First-principles data

| compound | space group | system | theory | remark | result | experiment |
|---|---|---|---|---|---|---|
| rhombohedral NaLiGeTeO6 | R3 | - | DD-PBE0 | - | strong-absorption edge at α = 10 × 10⁴ cm⁻¹ 7.324 eV; reflectivity at 589 nm 6.407 %; n at 589 nm 1.678; imaginary refractive index (589 nm) 0.000; n at 193 nm 1.891; imaginary refractive index (193 nm) 0.000 | - |
| triclinic As4SeO7 | P-1 | - | B1WC | - | calculated smallest direct gap 3.640 eV | - |
| tetragonal Ca2CoO3Br | P4/nmm | - | r2SCAN+D3(BJ) | - | E_form -2.4 eV per atom | - |
| ilmenite-type MgGeO3 | - | under uniaxial strain of +0.5% in the [0001] direction | PBEsol | - | calculated smallest direct gap 4.070 eV | unstrained MgGeO3 (Pbca): optical gap 5.68 eV (polycrystal, 295 K, diffuse reflectance) |
| Hf2V3Rh | R-3m | -0.5% biaxial strain in the (0001) plane | r²SCAN | - | out-of-plane strain ε_⊥ for the (0001) orientation 0.500 % | - |
| monoclinic Ru3OsTe4Se4 | C2/m | under uniaxial strain of +1.5% in the [100] direction | r²SCAN | - | lattice constant a 10.48 Å; b-axis length 7.818 Å; unit cell dimension c 7.908 Å; density 8.620 g/cm³; average nearest-neighbour interatomic distance 2.543 Å; shortest bond length from Os to its first coordination sphere 2.504 Å | - |
| tetragonal Ta2CoIrSi2 | P-4m2 | - | r²SCAN | doubtful | hole effective mass (harmonic mean over directions) 0.544 mₑ | - |
| Al3In3P2Bi3Sb | Pmm2 | - | PET-OMAD-S (machine-learned potential) | without LO-TO splitting | highest phonon wavenumber at q = 0 (without LO–TO splitting) 345 cm-1 | - |
| SeO3 | Cmcm | at 1 GPa | DD-PBE0 | - | calculated band-gap energy 6.4 eV | - |
| orthorhombic CoCu5Pd3 | Imm2 | 5 GPa | r²SCAN | - | total magnetic moment per atom 0.3 μ_B/atom | - |
| cubic LiLuNiSn | F-43m | - | HSE06 | - | average volume per atom 17 Å³/atom | - |
| tetragonal Ag5Au2 | I4/mmm | +2% isotropic strain within the (100) plane | r2SCAN+D3(BJ) | - | E_strained − E_unstrained 8.723 meV/atom; ⟨σ_∥⟩ (tension positive) 4.065 GPa | - |